triclinic WKB$_3$O$_8$ (#1) by r2SCAN meta-GGA → E$_f$ -2.4 eV per atom
K2PtI6 (Fm-3m) by r2SCAN with spin-orbit coupling → valley splitting at the valence band maximum (r2SCAN) 0.000 meV
rhombohedral SnZrN$_2$ (#160) by r2SCAN meta-GGA → electron DOS mass 1.00 mₑ, smallest principal value of the conduction-band effective mass tensor 0.39 mₑ, heaviest principal electron mass 0.73 mₑ, vertical energy gap from the conduction band edge to the next band up 2.16 eV, valence-band DOS effective mass 4.79 mₑ, hole effective mass in the lightest direction 0.57 mₑ
trigonal Sn$_5$Sb$_4$Te$_3$ (#164) by r2SCAN+rVV10 → E$_f$ -0.1 eV per atom
A15 Mo$_3$Si (#223) by r2SCAN, for the best-conducting or the mean polarisation (remark: above a zero of ε1 at 1.37 eV that is too damped to count) → ħω_p of the lowest plasmon (most conductive polarisation or polarisation average) 23.48 eV
LiBH3 (C2/m) by r2SCAN meta-GGA → net spin moment 0.0 Bohr magnetons per atom
cubic Co$_6$MgY$_4$Ge$_6$ (#229) by r2SCAN meta-GGA (remark: the magnetic order is undecided) → net spin moment 0.0 Bohr magnetons per atom
Sr(N3)2 (Fddd) by r2SCAN meta-GGA → calculated E$_g$ 4.1 eV
rhombohedral ULiF$_6$ (#148) by r2SCAN+U → cell volume per atom 14 Å³ per atom
orthorhombic Ag$_2$Ba (#74) by GGA-PBEsol → net spin moment 0.0 Bohr magnetons per atom
orthorhombic CsH (#63) by r2SCAN+rVV10 → cell volume per atom 28 Å³ per atom; vs measured: CsH (Fm-3m): volume = 32.40 Å³/atom (diffraction)
Tl3TaO4 (Imm2) by DD-r2SCANH with spin-orbit coupling → calculated E$_g$ 3.7 eV
Zr2BTe (P63/mmc) by r2SCAN+rVV10 → E$_f$ -1.0 eV per atom
β-ZrNCl by vdW-DF-cx → net spin moment 0.0 Bohr magnetons per atom
tetragonal ThYLa$_2$ (#123) by GGA-PBEsol → ρ$_{calc}$ 7.72 g/cm3, N(E$_F$) 1.61 per eV per atom
RbInO2 (R-3m) by r2SCAN meta-GGA → E$_f$ -1.7 eV per atom